How well do first-principles methods describe NbSe3 (P21/m)?

Band gap
- experiment: 0 eV (a metal, no gap)
- calculated, r2SCAN+rVV10: 0.00 eV
- calculated, r2SCAN+D4: 0.00 eV

Plasma energy
- experiment: 1.15 eV (along chain direction)
- calculated, r2SCAN+rVV10, from the Fermi surface: 1.74 eV
- calculated, DFT (PBEsol): 1.7 eV
- calculated, r2SCAN+rVV10: 1.74 eV

Superconducting temperature
- experiment: 0.9 K (filamentary superconductivity, compacted powder)
- calculated, PBEsol, by Allen and Dynes formula: 0.73 K
- calculated, DFT (PBEsol): 0.61 K
- calculated, PBEsol, by McMillan's formula: 0.71 K

Volume
- experiment: 21.39 Å³/atom (diffraction)
- experiment: 21.30 Å³/atom (diffraction)
- calculated, LAK: 23.72 Å³/atom
- calculated, OFR2: 21.68 Å³/atom
- calculated, vdW-DF-cx: 21.17 Å³/atom
- calculated, DFT-LDA: 20.44 Å³/atom
- calculated, rev-vdW-DF2: 21.64 Å³/atom
- calculated, r2SCAN meta-GGA: 22.6 Å³/atom
- calculated, optB88-vdW: 22.23 Å³/atom
- calculated, AM05: 22.62 Å³/atom
- calculated, r2SCAN0: 22.37 Å³/atom
- calculated, DFT (PBE): 23.74 Å³/atom
- calculated, PBE0: 22.99 Å³/atom
- calculated, DFT (PBEsol): 21.21 Å³/atom
- calculated, r2SCAN+D3: 21.6 Å³/atom
- calculated, vdW-DF2: 24.84 Å³/atom

Young's modulus
- experiment: 250 GPa (298 K, along chain axis, vibrating reed)
- calculated, PBE+D3: 73.8 GPa
- calculated, AM05: 29.6 GPa
- calculated, DFT (PBEsol): 54.9 GPa
- calculated, DFT-LDA: 68.7 GPa
- calculated, MS2: 46.2 GPa
- calculated, r2SCAN meta-GGA: 49.4 GPa
- calculated, vdW-DF3-opt2: 67.3 GPa
- calculated, BEEF-vdW: 39.2 GPa
- calculated, DFT (PBE): 27.7 GPa
- calculated, r2SCAN+D3: 69.2 GPa
- calculated, vdW-DF2: 42.8 GPa
- calculated, revPBE+D3: 93.6 GPa
- calculated, rVV10: 58.8 GPa
- calculated, rev-vdW-DF2: 64.7 GPa